Al2 Ga3 P4 Sb1 in Imm2, orthorhombic (+1.5% (001) biaxial strain) was studied in GW (G0W0 from r2SCAN), where its computed minimum direct energy gap equals 1.626 eV.
Within HSE06, Al1 In4 P1 Sb4 in Imm2, orthorhombic is found to have a computed energy band gap of 0.35 eV.
C26H34N4 in P-1 was studied in HSE06+D3, where its a-axis length equals 5.226 angstrom, its b-axis lattice constant equals 8.185 angstrom, its c lattice constant equals 12.24 angstrom, its ρ equals 1.297 g cm⁻³, its mean distance to the closest neighbouring atom equals 1.143 angstrom and its min. H–1NN distance equals 1.079 angstrom.
Within PET-MAD-S 1.6 (machine-learned potential), La5 P4 Se1 in R-3m, rhombohedral (remark: without LO-TO splitting) is found to have an ω_max(Γ) of 266 1/cm.
Within r2SCAN+rVV10, Fe6 Ge1 In1 in P4/mmm, tetragonal is found to have a net magnetic moment μ of 1.92 μB per atom.
Within SOGGA, Cu4 La3 Lu1 Sn2 in Amm2, orthorhombic is found to have an electronic DOS in a window of about ±0.2 eV centered on the Fermi energy of 0.606 states/eV per atom.
In7 Te1 in Fm-3m, cubic (uniaxial strain ε = +0.8% along [111]) was studied in r2SCAN (remark: doubtful: the k-mesh, or the interpolation on it, may be too coarse), where its electronic DOS in a window of about ±0.2 eV centered on the Fermi energy equals 0.349 states/eV per atom, its energy relative to the unstrained structure equals 0.259 meV atom⁻¹ and its axial stress under uniaxial loading (tensile positive) equals 0.403 GPa.
Within HSE06, Li1 Pd1 Pt1 Zn1 in I4/mmm, tetragonal (lattice fixed to that of PdPtAuZn) is found to have an electronic DOS in a window of about ±0.2 eV centered on the Fermi energy of 0.198 states/eV per atom.
Ni1 Pd3 Pt3 Sn1 in Amm2, orthorhombic was studied in MS-PBEl, where its electronic DOS in a window of about ±0.2 eV centered on the Fermi energy equals 1.233 states/eV per atom.
Within r2SCAN+D3(BJ), TaMo2S3Se3 in Cm (+1.5% biaxial strain in the (001) plane, other dimensions held) is found to have a mean distance to the closest neighbouring atom of 2.465 angstrom, a min. Ta–1NN distance of 2.439 angstrom and a longest Ta–neighbour distance in the first coordination sphere of 2.583 angstrom.
corundum-type V₂O₃ (+3% [11-20] uniaxial strain, lateral dimensions fixed) was studied in SevenNet-0 (machine-learned potential), where its energy relative to the unstrained structure equals 5.943 meV atom⁻¹ and its axial stress under uniaxial loading (tensile positive) equals 5.816 GPa.
La1 Pb1 Pd6 in P4/mmm, tetragonal was studied in r2SCAN, where its ρ equals 11.48 g cm⁻³, its mean distance to the closest neighbouring atom equals 2.891 angstrom, its a-axis length equals 4.169 angstrom, its c lattice constant equals 8.192 angstrom and its average distance from the Pb site to its 12 nearest neighbors equals 2.897 angstrom.
Experiment gives Ca3SnO (Pm-3m) a volume of 22.59 Å³/atom (diffraction). inverse perovskite Ca₃SnO was studied in PBEsol, where its average volume per atom equals 21.7 Å^3/atom.
Within HSE06+D3(BJ), Hf2 Sn3 Te10 in P-3m1, trigonal (+2% (0001) biaxial strain) is found to have an electronic DOS in a window of about ±0.4 eV centered on the Fermi energy of 0.179 states/eV per atom.
Fe1 Ta1 Te3 in P2₁/m, monoclinic (NM calculation) was studied in LDA (remark: doubtful: it includes the strain energy of another functional's geometry), where its energy relative to the ferromagnetically initialized state equals 65.92 meV per Fe atom.
n-butane (C₄H₁₀) (under 1 GPa pressure) was studied in HISS (remark: doubtful), where its directional harmonic mean hole mass ⟨1/m_h*⟩⁻¹ equals 3.330 m0.